Calculated properties

When La5AgPb3 (P63/mcm) is measured, the Debye temperature is 158.3 K (single crystal, calorimetric, T^3 term of the specific heat). r2SCAN gives La₅AgPb₃ in P6₃/mcm a single-crystal elastic constant C33 of 58.81 GPa, a single-crystal elastic constant C44 of 26.72 GPa, a ν_VRH of 0.290, a speed of sound (longitudinal, polycrystalline) of 3.187 km/s, a speed of sound (shear waves, polycrystal) of 1.732 km/s and a Debye temperature from elastic constants of 180.1 K.
r2SCAN gives BaAl₂Po₄ in I422 a single-crystal elastic constant C33 of 53.79 GPa, a single-crystal elastic constant C44 of 16.70 GPa, a ν_VRH of 0.252, a speed of sound (longitudinal, polycrystalline) of 2.536 km/s, a speed of sound (shear waves, polycrystal) of 1.460 km/s and a Debye temperature from elastic constants of 142.8 K.
PBEsol predicts that Y4AgZn in P4/mmm has a single-crystal elastic constant C33 of 81.18 GPa, a single-crystal elastic constant C44 of 39.33 GPa, a ν_VRH of 0.276, a speed of sound (longitudinal, polycrystalline) of 4.040 km/s, a speed of sound (shear waves, polycrystal) of 2.248 km/s and a Debye temperature from elastic constants of 253.1 K.
PBEsol predicts that LaYMg6 in P4/mmm has a single-crystal elastic constant C33 of 57.99 GPa, a single-crystal elastic constant C44 of 40.54 GPa, a maximum zone-centre vibrational frequency of the computational cell of 238.3 cm-1, a ν_VRH of 0.226, a speed of sound (longitudinal, polycrystalline) of 4.939 km/s and a speed of sound (shear waves, polycrystal) of 2.937 km/s.
PBEsol gives Pd₃PtZn₂ in P4/mmm a single-crystal elastic constant C33 of 223.7 GPa, a single-crystal elastic constant C44 of 101.8 GPa, a ν_VRH of 0.344, a speed of sound (longitudinal, polycrystalline) of 4.709 km/s, a speed of sound (shear waves, polycrystal) of 2.297 km/s and a Debye temperature from elastic constants of 318.7 K.
PBEsol gives Sc₂Ag₃ in I4/mmm a single-crystal elastic constant C33 of 135.8 GPa, a single-crystal elastic constant C44 of 49.71 GPa and a ν_VRH of 0.342.
PBEsol gives ScPt4Al3 in R-3m a single-crystal elastic constant C33 of 141.1 GPa, a single-crystal elastic constant C44 of 61.81 GPa, a ν_VRH of 0.335, a speed of sound (longitudinal, polycrystalline) of 4.339 km/s, a speed of sound (shear waves, polycrystal) of 2.162 km/s and a Debye temperature from elastic constants of 290.5 K.
PBEsol predicts that ordered Ba₀.₅Sr₀.₅ZnSn in P3̄m1 has a single-crystal elastic constant C33 of 44.45 GPa, a single-crystal elastic constant C44 of 29.66 GPa, a ν_VRH of 0.210, a speed of sound (longitudinal, polycrystalline) of 3.746 km/s, a speed of sound (shear waves, polycrystal) of 2.270 km/s and a Debye temperature from elastic constants of 243.9 K.
LDA predicts that AgZn₂AlS₄ in I4̄2m has a single-crystal elastic constant C33 of 104.8 GPa, a single-crystal elastic constant C44 of 36.57 GPa, a ν_VRH of 0.351, a speed of sound (longitudinal, polycrystalline) of 5.330 km/s, a speed of sound (shear waves, polycrystal) of 2.556 km/s and a Debye temperature from elastic constants of 317.0 K.
HISS predicts that CaFeCoC₂ in I4̄m2 has a single-crystal elastic constant C33 of 210.5 GPa, a single-crystal elastic constant C44 of 32.16 GPa and a ν_VRH of 0.252.
PBEsol gives La₃As₂S in P3̄m1 a single-crystal elastic constant C33 of 110.3 GPa, a single-crystal elastic constant C44 of 62.93 GPa, a ν_VRH of 0.261, a speed of sound (longitudinal, polycrystalline) of 4.700 km/s, a speed of sound (shear waves, polycrystal) of 2.675 km/s and a Debye temperature from elastic constants of 294.4 K.
PBEsol predicts that TiNiSi₂ in P4/nmm has a single-crystal elastic constant C33 of 216.5 GPa, a single-crystal elastic constant C44 of 123.5 GPa, a ν_VRH of 0.227, a speed of sound (longitudinal, polycrystalline) of 7.357 km/s, a speed of sound (shear waves, polycrystal) of 4.372 km/s and a Debye temperature from elastic constants of 612.8 K.
PBEsol gives Y₅Ir₂Sb in I4/mcm a single-crystal elastic constant C33 of 75.75 GPa, a single-crystal elastic constant C44 of 34.32 GPa and a ν_VRH of 0.340.
PBEsol gives Zr₂TiSi₂ in P4/mbm a single-crystal elastic constant C33 of 218.5 GPa, a single-crystal elastic constant C44 of 128.1 GPa, a ν_VRH of 0.225, a speed of sound (longitudinal, polycrystalline) of 7.107 km/s, a speed of sound (shear waves, polycrystal) of 4.233 km/s and a Debye temperature from elastic constants of 540.0 K.
PBEsol gives Zr2Ag3 in P4/nmm a single-crystal elastic constant C33 of 187.4 GPa, a single-crystal elastic constant C44 of 68.31 GPa and a ν_VRH of 0.350.
PBEsol predicts that V2Co2Au in P4/mbm has a single-crystal elastic constant C33 of 374.2 GPa, a single-crystal elastic constant C44 of 86.14 GPa, a ν_VRH of 0.329, a speed of sound (longitudinal, polycrystalline) of 5.599 km/s, a speed of sound (shear waves, polycrystal) of 2.826 km/s and a Debye temperature from elastic constants of 407.4 K.
PBEsol gives LaRhGa₃ in I4mm a single-crystal elastic constant C33 of 143.2 GPa, a single-crystal elastic constant C44 of 34.01 GPa, a ν_VRH of 0.356, a speed of sound (longitudinal, polycrystalline) of 4.178 km/s, a speed of sound (shear waves, polycrystal) of 1.977 km/s and a Debye temperature from elastic constants of 247.0 K.
HSE06 gives Nb₄W₃C₃N₄ in P3m1 a single-crystal elastic constant C33 of 898.2 GPa, a single-crystal elastic constant C44 of 237.6 GPa and a ν_VRH of 0.220.
r2SCAN gives PtNiCu₂ in P4mm (remark: doubtful) a single-crystal elastic constant C33 of 198.4 GPa, a single-crystal elastic constant C44 of 111.1 GPa, a largest on-site spin moment of 0.706 μ_B, a ν_VRH of 0.348, a speed of sound (longitudinal, polycrystalline) of 4.652 km/s and a speed of sound (shear waves, polycrystal) of 2.246 km/s.
PBEsol predicts that Ca₃PdGa₃Ge₂ in P6̄2m has a single-crystal elastic constant C33 of 126.8 GPa, a single-crystal elastic constant C44 of 60.20 GPa, a ν_VRH of 0.235, a speed of sound (longitudinal, polycrystalline) of 4.777 km/s, a speed of sound (shear waves, polycrystal) of 2.812 km/s and a Debye temperature from elastic constants of 342.9 K.
PBEsol gives Zr₂Sn in P4/nmm a single-crystal elastic constant C33 of 214.0 GPa, a single-crystal elastic constant C44 of 45.68 GPa and a ν_VRH of 0.362.
PBEsol predicts that YPt2Ge in P63/mmc has a single-crystal elastic constant C33 of 220.8 GPa, a single-crystal elastic constant C44 of 62.00 GPa, a ν_VRH of 0.334, a speed of sound (longitudinal, polycrystalline) of 4.253 km/s, a speed of sound (shear waves, polycrystal) of 2.123 km/s and a Debye temperature from elastic constants of 269.4 K.
r2SCAN gives SrZnSi in P-6m2 a single-crystal elastic constant C33 of 96.95 GPa, a single-crystal elastic constant C44 of 31.93 GPa, a ν_VRH of 0.202, a speed of sound (longitudinal, polycrystalline) of 5.115 km/s, a speed of sound (shear waves, polycrystal) of 3.127 km/s and a Debye temperature from elastic constants of 356.6 K.
PBEsol predicts that Pt₄PdCu₇ in P3̄m1 has a single-crystal elastic constant C33 of 339.0 GPa, a single-crystal elastic constant C44 of 61.42 GPa and a ν_VRH of 0.329.